Computed values

In2GaAlAs3P (Cm), -1.2% (001) biaxial strain by PBE0@PBE -> calculated smallest direct gap 1.910 eV
HfGeO4 (P-4m2) by HSE06 hybrid DFT -> calculated smallest direct gap 2.510 eV
BaPbTi2O6 (P4/mmm) by HSE06 hybrid DFT -> calculated smallest direct gap 3.144 eV
Li4HfCO6 (C2), at 16 GPa by AM05 -> calculated smallest direct gap 4.259 eV
CdHgZn2Te4 (Cm), under uniaxial strain of +3% in the [010] direction, other dimensions fixed by HSE06@PBE -> calculated smallest direct gap 0.913 eV
coesite (SiO2), +0.75% (001) biaxial strain by DFT (PBEsol) -> calculated smallest direct gap 5.664 eV; vs experimental value: unstrained SiO2 (P42/mnm): optical gap 8.75 eV (single crystal, 290 K, optical absorption threshold)
In5GaTe2Se4 (P3m1) by HSE06@PBE (remark: doubtful: the gap is so narrow that the bands may be crossed or inverted) -> calculated smallest direct gap 0.140 eV
AgCuS (Cmcm) by DFT-LDA (remark: doubtful: the gap is so narrow that the bands may be crossed or inverted) -> calculated smallest direct gap 0.275 eV; vs experimental value: AgCuS (room-temperature orthorhombic (beta), Cmc21): band gap 0.9 eV (optical diffuse reflectance)
2H-SiC (P63mc), started as wurtzite by GFN1-xTB (tight binding) -> calculated smallest direct gap 4.221 eV; vs experimental value: SiC (3C, F-43m): smallest direct gap 5.8 eV (X5v-X1c critical point transition, assigned with band calculation, reflectivity)
beta-Sn3N4 (P63/m) by MS2 -> calculated smallest direct gap 0.309 eV; vs experimental value: Sn3N4 (γ, spinel, Fd-3m): band gap 1.6 eV (direct, approximate)
Li8Se3O (Pm-3m) by HSE06@PBE -> calculated smallest direct gap 3.354 eV
KLiTaNbO6 (R3) by HSE06@PBE -> calculated smallest direct gap 4.351 eV
LaYO3 (P3m1), under uniaxial strain of +1.5% in the [0001] direction, other dimensions fixed by HSE06 hybrid DFT -> calculated smallest direct gap 5.973 eV
ZnHgS2 (P-4m2) by HSE06 hybrid DFT -> calculated smallest direct gap 1.641 eV
RbBe2BO3F2 (R32), in the unit cell of CsBe2BO3F2 by DFT (PBEsol) -> calculated smallest direct gap 5.666 eV; vs experimental value: unstrained RbBe2BO3F2 (R32): optical gap 7.75 eV (UV absorption edge)
InS, sheet, -2.4% uniaxial strain along a shortest lattice vector by AM05 -> calculated smallest direct gap 2.140 eV
Sc2BiAlO6 (P-6m2) by revPBE -> calculated smallest direct gap 2.063 eV
La5AlO9 (R3) by HSE06 hybrid DFT -> calculated smallest direct gap 5.512 eV
Pb2GaNbO6 (P4/mmm), -0.5% (100) biaxial strain by DFT (PBE) -> calculated smallest direct gap 1.054 eV
NaHS (P2_1/m), under +3.6% shear between [001] and [010] by HSE06 hybrid DFT -> calculated smallest direct gap 4.430 eV
CaCl2 (R-3m) by LDA+U -> calculated smallest direct gap 5.126 eV; vs experimental value: CaCl2 (Pnnm): band gap 10.5 eV (single crystal, XPS and quantum yield)
BiSbS3, atomically thin sheet, uniaxially strained in-plane by +1.5%, normal to a shortest lattice vector by HSE06@PBE -> calculated smallest direct gap 1.673 eV
SrPbF4 (R-3m), -1% (0001) biaxial strain by HSE06@PBE -> calculated smallest direct gap 6.325 eV
Ag2InGaO4 (P2/m) by GW (G0W0 from PBEsol) -> calculated smallest direct gap 1.580 eV